tantalum nickel boride TaNiB2 in Pnma, (100) facet, no spin by r2SCAN meta-GGA → surface formation energy 3.19 J/m²
TiTe3 (titanium tritelluride) in P2_1/m, (10-2) facet by vdW-DF-cx → work function φ 4.78 eV
SrGeO2(OH)2 in Fdd2 by HSE06 hybrid DFT → electron complexity factor (HSE06) 1, effective mass m* of electrons along the axis of smallest mass from the HSE06 hybrid functional 0.43 m_e, HSE06 electron effective mass along the heaviest direction 0.45 m_e, HSE06 minimum direct CB1–CB2 splitting near the CBM 2.7 eV, assured Fermi surface complexity factor for electrons from HSE06 1, assured electron density-of-states effective mass (HSE06) 0.43 m_e
magnesium vanadium oxide MgVO2 in P2/m, (20-1) facet by r2SCAN meta-GGA → surface formation energy 2.00 J/m²
BaSrLaAlO5 in Fmmm by PBEsol, at the ground state's structure → estimated energy of the trivalent cerium 5d state below the bottom of the conduction band 0.47 eV
Ag3SbS3 (silver orthothioantimonite) in P2_12_12_1 by r2SCAN meta-GGA → mass density 5.41 g cm⁻³, formation energy with respect to competing phases 15 meV per atom, cohesive energy E_c 3.06 eV atom⁻¹ [lab value: Ag3SbS3 (R3c): density = 5.85 g/cm³]
ZrS (zirconium monosulfide) in P4/nmm by r2SCAN meta-GGA → mass density 5.68 g cm⁻³, formation energy with respect to competing phases 197 meV per atom, cohesive energy E_c 5.99 eV atom⁻¹, total density of states (TDOS) at E_F 0.67 per eV per atom
strontium ruthenium oxide Sr5RuO8 in Pbam by GGA-PBEsol → atomic volume 15.0 Å3/atom
rock-salt titanium(IV) carbide in Fm-3m by r2SCAN meta-GGA → surface energy for the energetically favored orientation and termination 1.78 J/m², work function of the most stable termination of the lowest-energy surface 4.61 eV
ordered GeTe0.25Se0.75 in R3m by r²SCANh → E_f -0.11 eV atom⁻¹
Y6WO12 in R-3 by r²SCAN+rVV10 → compression modulus 160 GPa
lutetium yttrium sulfide LuY3S6 in P2_1/m by r²SCAN+rVV10 → E_f -2.40 eV atom⁻¹
SrN2 (strontium pernitride) in I4/mmm by r2SCAN meta-GGA → mass density 4.15 g cm⁻³, formation energy with respect to competing phases -185 meV per atom, cohesive energy E_c 4.45 eV atom⁻¹, total density of states (TDOS) at E_F 0.04 per eV per atom
copper selenide Cu7Se4 in Pnma, (011) facet by r2SCAN meta-GGA → surface formation energy 0.19 J/m²
lithium palladium silicide LiPd2Si in Fm-3m, (111) facet by r2SCAN meta-GGA → surface formation energy 1.11 J/m²
Ga16La8O35S in Cm by r²SCANh → calculated E_g 3.99 eV
VMo7 intermetallic in P4/mmm by r2SCAN meta-GGA → magnetization M 0.00 Bohr magnetons per atom
As6KTe2Th3Y4 in R-3m by r2SCAN meta-GGA → atomic volume 28.0 Å3/atom
B2O3 in P-6, no spin by r2SCAN meta-GGA → atomic volume 13.6 Å3/atom [lab value: B2O3 (P3121): volume = 9.05 Å³/atom (diffraction)]
Co4Ni5 intermetallic in I4/mmm by r2SCAN meta-GGA → modulus of rigidity 92 GPa, Young's modulus E 242 GPa
KN2Te2U2 in I4/mmm by r2SCAN meta-GGA → atomic volume 23.7 Å3/atom
sodium yttrium fluoride NaY2F7 in R-3m by HSE06 hybrid DFT → calculated E_g 9.28 eV
indium niobium nitride In2Nb5N6 in P-6m2 by r2SCAN meta-GGA → calculated E_g 0.00 eV
anti-CdI2-type dititanium monoxide in P-3m1 by GGA-PBEsol → atomic volume 11.9 Å3/atom